According to r²SCAN, ThCr2Si2-type KNi2Se2 has a T_Curie of 334 K, a spin stiffness D of 237 meV Å² and an exchange stiffness A of 2.2 pJ/m.

At the r²SCAN level, I7 Mn3 Se1 (No. 156) shows a T_Curie of 369 K, a T_ord (mean field) of 420 K, a θ_CW of 420 K, a bandwidth of the spin-wave dispersion of 79 meV, a spin stiffness D of 558 meV Å² and an exchange stiffness A of 7.6 pJ/m.

When EuAu5 (P6/mmm) is measured, the Curie temperature is 13 K. According to r²SCAN+U, EuAu5 (P6/mmm) has a T_Curie of 23 K, a T_ord (mean field) of 25 K, a θ_CW of 25 K and a bandwidth of the spin-wave dispersion of 2.1 meV.

According to r²SCAN+U+rVV10, CsTlWBr6 (P-31c) has a T_Curie of 7.6 K, a T_ord (mean field) of 9.6 K, a θ_CW of 9.6 K, a bandwidth of the spin-wave dispersion of 3.4 meV, a spin stiffness D of 25 meV Å² and an exchange stiffness A of 0.06 pJ/m.

At the r²SCAN level, Co1 Mn1 N2 (No. 160) shows a T_Curie of 589 K, a T_ord (mean field) of 960 K, a θ_CW of -1460 K and a bandwidth of the spin-wave dispersion of 349 meV.

According to r²SCAN, Sb2 Sn1 Y4 (No. 122) has a T_Curie of 333 K.

According to r²SCAN, Ba3 O9 Sc1 Sn2 (No. 164) has a T_Curie of 63 K.

At the r²SCAN level, Fe2 Hf4 In5 (No. 10) shows a T_Curie of 263 K, a spin stiffness D of 704 meV Å² and an exchange stiffness A of 2.3 pJ/m.